Calculations on RhCuTl₂Cl₆ (I4/m, #87) with r2SCAN+rVV10 yield a volumetric mass density of 5.87 g/cc and an E_coh of 3.26 eV/atom. Calculations on Rb2PtH6 (Fm-3m) with DD-r2SCANH with spin-orbit coupling yield a computed band gap Eg of 6.6 eV. Calculations on Ge: germanium with 1 B, 1 Sn and 2 H added, and 3 Ge removed, in charge state −1, structure 7a9817 with r2SCAN meta-GGA yield a net change in energy since the start of -0.44 eV. Calculations on orthorhombic HfSrO₃ (Pnma, #62) with HSE06 hybrid DFT yield a computed band gap Eg of 5.8 eV. Experimentally, HfSrO3 (Pnma) has a band gap of 6.1 eV (film, spectroscopic ellipsometry). Calculations on the Br–Si–NH–Si(O)–OCH₃ dimer under +0.5% strain with DFT (PBE) yield a sum of the strain and steric energies of 0.81 eV per dimer and an IP of 4.20 eV. With r2SCAN meta-GGA, we obtain for Pd₂Sr₃As₃ (001) (Cmcm, #63) a surface formation energy of 0.7 J m-2. With rev-vdW-DF2, we obtain for RhCuK₂Cl₆ (C2/m, #12) an energy relative to competing phases of 27 meV per atom. With HSE06 hybrid DFT, we obtain for ZnK₂O₂ (Ibam, #72) a computed band gap Eg of 3.8 eV.